Simulation summary

In experiments on Zr5Si3 (P63/mcm), the Debye temperature is 434 K (calorimetric, low-temperature specific heat). According to PBE0, Mn5Si3-type Zr5Si3 (P63/mcm) has a Debye temp. of 496 K.

Experimentally, SnO2 (P42/mnm) has a Debye temperature of 563 K (rutile). At the B3LYP level, rutile SnO2 (P42/mnm, tetragonal) shows a Debye temp. of 544 K.

Experimentally, BaSnO3 (Pm-3m) has a Debye temperature of 497 K (cubic, single crystal, calorimetric, undoped, flux-grown, specific heat). According to r²SCAN0, perovskite BaSnO3 has a Debye temp. of 536 K.

In the lab, ZnS (F-43m) shows a Debye temperature of 346 K (from elastic constants, from measured elastic constants). According to HSEsol, zinc-blende ZnS has a Debye temp. of 363 K.

In experiments on V2C (phase not stated), the Debye temperature is 490 K (calorimetric, low-temperature specific heat). At the HSE06+D3 level, V2C (Pbcn, orthorhombic) shows a Debye temp. of 762 K.

When CuI (F-43m) is measured, the Debye temperature is 181 K (zincblende). At the DFT-HSE06 level, γ-CuI (F-43m) shows a Debye temp. of 176 K.

Experimentally, YNiC2 (Cm) has a Debye temperature of 582 K (calorimetric, relaxation calorimetry). At the r²SCANh level, YNiC2 (Amm2, orthorhombic) shows a Debye temp. of 617 K.

Experiment gives LiF (Fm-3m) a Debye temperature of 722 K (single crystal). At the r²SCANh level, LiF shows a Debye temp. of 768 K.

As measured, HfRh3 (Pm-3m) has a Debye temperature of 400 K (Cu3Au type, calorimetric, annealed 3 h at 1700 °C, low-temperature specific heat). At the DFT-HSE06 level, Cu3Au-type HfRh3 shows a Debye temp. of 430 K.

Experimentally, LiCl (Fm-3m) has a Debye temperature of 420 K. According to PBE0, rock-salt LiCl has a Debye temp. of 419 K.

Experimentally, NdGaO3 (Pnma) has a Debye temperature of 514.2 K (77 K, from elastic constants, ultrasonic elastic constants). At the B3LYP level, NdGaO3 (Pnma, orthorhombic) shows a Debye temp. of 490 K.

Measurements on CdSnP2 (I-42d) find a Debye temperature of 264 K (chalcopyrite). According to r²SCAN0, chalcopyrite CdSnP2 (I-42d) has a Debye temp. of 302 K.

In experiments on YB6 (Pm-3m), the Debye temperature is 706 K (CaB6-type cubic, single crystal, calorimetric, low-temperature specific heat). At the PBE0 level, YB6 (Pm-3m, cubic) shows a Debye temp. of 704 K.

In experiments on AgBr (Fm-3m), the Debye temperature is 140 K (calorimetric, fit at T near theta/2). At the PBE0 level, rock-salt AgBr (Fm-3m) shows a Debye temp. of 142 K.

At the HSE06+D3 level, tetradymite-type Sb2Te2Se (R-3m, rhombohedral) shows a Debye temp. of 181 K.

When CdSiP2 (I-42d) is measured, the Debye temperature is 282 K (chalcopyrite). According to r²SCANh, CdSiP2 chalcopyrite has a Debye temp. of 398 K.

Experiment gives NbB (Cmcm) a Debye temperature of 566 K (0 K). According to PBE0, CrB-type NbB (Cmcm, orthorhombic) has a Debye temp. of 795 K.

According to HSE06+D3, 1T-CrTe2 (P-3m1, trigonal) (remark: D3 may have made this false) has a Debye temp. of 185 K.

When RbI (Fm-3m) is measured, the Debye temperature is 115 K (measured at about half the Debye temperature). According to DFT-HSE06, rock-salt RbI (Fm-3m, cubic) has a Debye temp. of 109 K.

As measured, CoSi2 (Fm-3m) has a Debye temperature of 520 K (calorimetric, low-temperature specific heat). At the HSEsol level, fluorite-type CoSi2 shows a Debye temp. of 559 K.

Measurements on CdSnAs2 (I-42d) find a Debye temperature of 223 K (from elastic constants). According to HSE06+D3, chalcopyrite CdSnAs2 (I-42d, tetragonal) has a Debye temp. of 240 K.

According to r²SCAN0, O3-LiVO2 has a Debye temp. of 723 K.

Experimentally, Ni2HfSn (Fm-3m) has a Debye temperature of 280 K (calorimetric, low-temperature specific heat). At the HSEsol level, full-Heusler Ni2HfSn (Fm-3m, cubic) shows a Debye temp. of 328 K.

Experimentally, Y3Al5O12 (Ia-3d) has a Debye temperature of 747 K (garnet, from elastic constants). At the HSE06+D3 level, YAG (Y3Al5O12) (Ia-3d) shows a Debye temp. of 756 K.